DFT results

Q: What does PBEsol give for CuLaO3 [R-3c, no. 167] (uniaxially strained by -2% along [0001])?
A: The cell volume per atom is 11.2 Å³ per atom.
Experiment gives unstrained CuLaO3 (R-3c) a volume of 11.54 Å³/atom (diffraction).

Task: estimate the HISS result for ZrNiAl-type AlGdPd.
Answer: cell volume per atom 20.4 Å³ per atom

Task: estimate the r2SCAN result for LuNaTe2 [P-6m2, no. 187].
Answer: cell volume per atom 30.6 Å³ per atom

Q: What does PET-OMat-S (machine-learned potential) give for ordered Cd0.6Hg0.4S0.8Se0.2 [I-4m2, no. 119]?
A: The cell volume per atom is 27.2 Å³ per atom.

Q: What does MACE-MPA-0 (machine-learned potential) give for Ni6PtPd [Cm]?
A: The cell volume per atom is 12.2 Å³ per atom.

Q: What does Stillinger-Weber (force field) give for Hg3Zn5S6Te2 [P3m1] (+0.5% uniaxial strain along [0001])?
A: The cell volume per atom is 24.0 Å³ per atom.

Q: What does r2SCAN+D3(BJ) give for C5H5ClIAs [P21/m, no. 11] (pressure: 1 GPa)?
A: The cell volume per atom is 14.9 Å³ per atom.

Task: estimate the r2SCAN-L result for Cr2O5Sr2 [Pmmm, no. 47] (AFM, alternating (001) planes).
Answer: cell volume per atom 12.7 Å³ per atom